{"formula": "Cd2SrP2", "sg": "P-3m1", "xc": "HSE06", "theoretical smallest direct gap [eV]": 1.48, "theoretical Eg^SOC [eV]": 1.46, "experiment": "band gap 1.29 eV (a direct gap, at 298 K, by photoluminescence, on a powder)"}
{"formula": "TaScGe", "sg": "I4/mmm", "xc": "r2SCAN+rVV10", "remark": "the magnetic order is undecided", "maximum local moment m_max [μ_B]": 0.18, "magnetic polarization J [T]": 0.00, "magnitude of the spin polarization at the Fermi level [%]": 0.00, "E(lowest non-FM order) − E(FM) [meV per magnetic atom]": -4}
{"formula": "Sn8Cd4Be3PdP16", "sg": "I-4", "xc": "r2SCAN", "bulk modulus K [GPa]": 71}
{"formula": "Hf3LiAs4", "sg": "P2/c", "xc": "r2SCAN", "bulk modulus K [GPa]": 98}
{"formula": "Ti2ZrGe", "sg": "Cmcm", "case": "(010) surface", "xc": "r2SCAN", "workfunction [eV]": 2.90}
{"formula": "Hf2SrN3", "sg": "P-3m1", "case": "(0001) surface", "xc": "r2SCAN", "workfunction [eV]": 3.27}
{"formula": "WY7Si8O28", "sg": "P1", "xc": "r2SCAN0", "theoretical band gap [eV]": 4.38}
{"formula": "CrVP4O14", "sg": "P1", "xc": "r2SCAN+U+rVV10", "remark": "the magnetic order is undecided", "magnetic moment [μ_B/atom]": 0.15}
{"formula": "Pd4Ca3Ge4", "sg": "Immm", "xc": "r2SCAN", "ΔEf [eV atom⁻¹]": -0.78}
{"formula": "ScBiO3", "sg": "R3c", "xc": "DD-RSH-CAM with spin-orbit coupling", "theoretical band gap [eV]": 4.48}
{"formula": "ordered Sc0.125Ga0.875N", "sg": "Cm", "case": "Ni interstitial", "xc": "the study of a defect (r2SCAN, against HSE06's band edges)", "formation energy of the defect with the Fermi level at mid-gap, under growth conditions that favour it [eV]": 3.94, "ΔEf of the interstitial (EF at mid-gap, μ of the pure element) [eV]": 3.29}
{"formula": "HeLa16", "sg": "P3m1", "case": "no spin", "xc": "r2SCAN", "density ρ [g/cm³]": 6.09, "cohesive energy per atom [eV atom⁻¹]": 3.63, "DOS at EF [per eV per atom]": 1.351}
{"formula": "Cd3ZnTe4", "sg": "I-42m", "case": "(110) surface", "xc": "HSE06, as a correction to r2SCAN+rVV10", "HSE06-calculated ionization energy (IE) [eV]": 5.69, "electron affinity χ of the lowest-energy surface calculated with HSE06 [eV]": 3.86}
{"formula": "CdHg2Te2Se", "sg": "Cmc21", "case": "Li interstitial", "xc": "a hydrogen-like model (on r2SCAN+rVV10's band mass)", "remark": "a hydrogen-like estimate", "donor ionization energy ΔED from the conduction band edge [eV]": 0.00, "ionization energy of the deepest defect level, measured from the nearer band edge [eV]": 0.00}
{"formula": "Ti3La4O12", "sg": "R-3", "xc": "HSEsol", "magnetic moment [μ_B/atom]": 0.00}
{"formula": "GaGeSe", "sg": "R-3m", "xc": "HSE06", "theoretical smallest direct gap [eV]": 1.04}
{"formula": "Tl2Cu2Hf3Se8", "sg": "C2/m", "case": "(20-1) surface", "xc": "r2SCAN", "VBM depth below vacuum [eV]": 4.27}
{"formula": "GaHg2AgS4", "sg": "I-42m", "xc": "an optimally tuned hybrid (PBE-based)", "tuned amount of Fock exchange in the short range [%]": 25.0, "spread of the Wannier function used for tuning [Å²]": 2.30}
{"formula": "Lu8Y7MoO32", "sg": "Cm", "xc": "r2SCAN", "remark": "the magnetic order is undecided", "maximum local moment m_max [μ_B]": 0.42, "magnetic polarization J [T]": 0.02, "E(lowest non-FM order) − E(FM) [meV per magnetic atom]": 0.0}
{"formula": "ScNaGe2O6 pyroxene", "xc": "a learned potential, on slabs that it relaxed and DFT didn't", "mean surface energy γ of the equilibrium morphology (slabs relaxed by ML force field, not by DFT) [J/m2]": 1.09, "Wulff area fraction of the main facet family from slabs relaxed with a machine-learning potential but not with DFT [%]": 52, "equilibrium morphology flatness from MLFF-optimised slabs without DFT re-optimisation": 1.08, "Wulff shape elongation (MLIP-relaxed slabs, no DFT relaxation)": 1.21, "sphericity of the equilibrium crystal shape from slabs relaxed with a machine-learning potential rather than DFT": 0.87}
{"formula": "Sc2TeS2", "sg": "Immm", "xc": "HSE06", "theoretical smallest direct gap [eV]": 2.09, "theoretical Eg^SOC [eV]": 1.46}
{"formula": "Mg15BeTe8S8", "sg": "C2", "xc": "HSEsol", "theoretical band gap [eV]": 3.34}
{"formula": "GaTa4C2", "sg": "Cmcm", "xc": "r2SCAN", "cell volume per atom [Å³ per atom]": 13.7}
{"formula": "V2Mn3Ca2Ba7O20", "sg": "R-3m", "xc": "r2SCAN+U", "min. optical phonon freq. (Γ point) [cm⁻¹]": -23, "maximum phonon frequency ω_max at the Gamma point (no NAC) [cm⁻¹]": 920}